MnFePtNi [#25] ((001) in-plane biaxial strain of -1%) was studied in PBEsol, where its calculated band gap E_g equals 0.00 eV.

In₄GaAs₂P₃ [#119] was studied in HSE06, where its calculated band gap E_g equals 0.82 eV.

Mg₁₀TlIn [#5] was studied in r2SCAN, where its calculated band gap E_g equals 0.00 eV.

GaInO3 [C2/m] was studied in HSE06@PBE, where its calculated band gap E_g equals 3.03 eV. Experimentally, GaInO3 (C2/m) has a band gap of 3.3 eV (β-Ga2O3 type, approximate).

ordered Sn₀.₅Si₀.₅O₂ [#65] ((001) in-plane biaxial strain of +1.5%) was studied in GW (G0W0@PBE), where its calculated band gap E_g equals 3.35 eV.

A two-dimensional crystal of Pt₄S₅Te₂Se (cell parameters taken from Sn₄S₅Te₂Se) was studied in HSE03, where its calculated band gap E_g equals 1.39 eV.

BaLi₂SnSe₄ [#121] was studied in PBE0@PBE, where its calculated band gap E_g equals 3.18 eV. As measured, BaLi2SnSe4 (I-42m) has a band gap of 2.18 eV (powder).

rhombohedral barium titanium oxide [#160] (under uniaxial strain of +2% in the [0001] direction) was studied in PBEsol+U, where its calculated band gap E_g equals 2.95 eV. In experiments on BaTiO3 (P4mm), the band gap is 3.3 eV (n-type).

beta-quartz silicon(IV) oxide was studied in PBEsol, where its calculated band gap E_g equals 6.61 eV. In experiments on SiO2 (phase not stated), the band gap is 9.0 eV (indirect).

InN (indium mononitride) was studied in PBE+D3(BJ), where its calculated band gap E_g equals 0.00 eV. When it is measured, the band gap is 0.69 eV (wurtzite, 0 K).

Within optB88-vdW, γ''-NbNi3 [I4/mmm] is found to have a calculated band gap E_g of 0.00 eV.

Ti₃MoAl₈ [#44] was studied in PBEsol, where its calculated band gap E_g equals 0.00 eV.